{"formula": "Nb6Cd3Ag", "sg": "Amm2", "xc": "PET-MAD-S 1.6 (machine-learned potential)", "K0 [GPa]": 119}
{"formula": "BaLa", "sg": "P-3m1, No. 164", "xc": "PBEsol", "K0 [GPa]": 15}
{"formula": "CuPtTa", "sg": "P-6m2, No. 187", "xc": "HSE06", "K0 [GPa]": 234}
{"formula": "EuRhSi", "sg": "P4/nmm, No. 129", "xc": "HSE06", "remark": "doubtful: it relaxed to a cell whose proportions differ from the given one's by over 8%", "K0 [GPa]": 40}
{"formula": "Cs2FRbTe", "sg": "P4/mmm, No. 123", "xc": "SevenNet-0 (machine-learned potential)", "K0 [GPa]": 15}
{"formula": "Si3Sn", "sg": "P-3m1, No. 164", "xc": "PBEsol", "K0 [GPa]": 73}
{"formula": "HfTaAg", "sg": "P4/nmm", "xc": "MACE-MPA-0 (machine-learned potential)", "K0 [GPa]": 124}
{"formula": "Ir6RuTi", "sg": "P4/mmm, No. 123", "xc": "PBEsol", "K0 [GPa]": 348}
{"formula": "C2InO6Rb", "sg": "R-3, No. 148", "xc": "PBEsol", "K0 [GPa]": 51}
{"formula": "Li2MgSe4Si", "sg": "I-4, No. 82", "xc": "PET-MAD-S 1.6 (machine-learned potential)", "K0 [GPa]": 35}
{"formula": "Y6InBiCO", "sg": "F-43m", "xc": "HSE12", "K0 [GPa]": 84}
{"formula": "TiRhAs", "sg": "F-43m", "xc": "LDA", "K0 [GPa]": 184}
{"formula": "CaGa2Se4", "sg": "Cccm", "xc": "PBEsol", "K0 [GPa]": 37}
{"formula": "AgNiY2", "sg": "Amm2, No. 38", "xc": "PBEsol", "K0 [GPa]": 78}
{"formula": "HfZr3V4N4", "sg": "I4mm", "xc": "PBEsol", "K0 [GPa]": 236}
{"formula": "Al2Mo3W3", "sg": "Pmm2, No. 25", "xc": "PBEsol", "K0 [GPa]": 254}
{"formula": "BaMoO4", "sg": "P21/m", "experiment": "BaMoO4 (scheelite, I41/a): bulk modulus 56 GPa (high-pressure synchrotron powder X-ray diffraction)", "xc": "PET-OMAD-S (machine-learned potential)", "K0 [GPa]": 37}
{"formula": "Cd3Hg2S3Se2", "sg": "R3m, No. 160", "xc": "PBEsol", "K0 [GPa]": 57}
{"formula": "Pb4SeSn2Te5", "sg": "P3m1, No. 156", "xc": "MACE-MPA-0 (machine-learned potential)", "K0 [GPa]": 36}
{"formula": "Hf2PdPt", "sg": "Amm2, No. 38", "xc": "MACE-MPA-0 (machine-learned potential)", "K0 [GPa]": 156}
{"formula": "Ag2HgS3SiTe", "sg": "Cm, No. 8", "xc": "MACE-MPA-0 (machine-learned potential)", "K0 [GPa]": 38}
{"formula": "HfTiSe4", "sg": "P21", "xc": "SevenNet-0+D3(BJ) (machine-learned potential)", "K0 [GPa]": 59}
{"formula": "AuCa2Mg", "sg": "P4/mmm, No. 123", "xc": "PET-OMAD-S (machine-learned potential)", "K0 [GPa]": 38}
{"formula": "CoO2Pt", "sg": "R-3m, No. 166", "xc": "PET-OMAD-S (machine-learned potential)", "K0 [GPa]": 258}
{"formula": "Te3Y4", "sg": "R-3m, No. 166", "xc": "PBEsol", "K0 [GPa]": 60}
{"formula": "MgZr2Rh", "sg": "P4mm", "xc": "HSE06", "K0 [GPa]": 98}
{"formula": "Hf5Mo", "sg": "Cmmm, No. 65", "xc": "PET-MAD-S 1.6 (machine-learned potential)", "K0 [GPa]": 102}
{"formula": "Ag2NiSnTe4", "sg": "I-42m, No. 121", "xc": "SevenNet-l3i5 (machine-learned potential)", "K0 [GPa]": 47}
{"formula": "ScZrIn", "sg": "P63/mmc", "xc": "PET-OMat-S (machine-learned potential)", "K0 [GPa]": 74}
{"formula": "Ag5Ba2BiS6", "sg": "C2/m, No. 12", "xc": "PBEsol", "K0 [GPa]": 61}
{"formula": "MoSi8TiW2", "sg": "Cmmm, No. 65", "xc": "PBEsol", "K0 [GPa]": 206}
{"formula": "BaIn2Mg2Sc", "sg": "P-3m1, No. 164", "xc": "PBEsol", "K0 [GPa]": 39}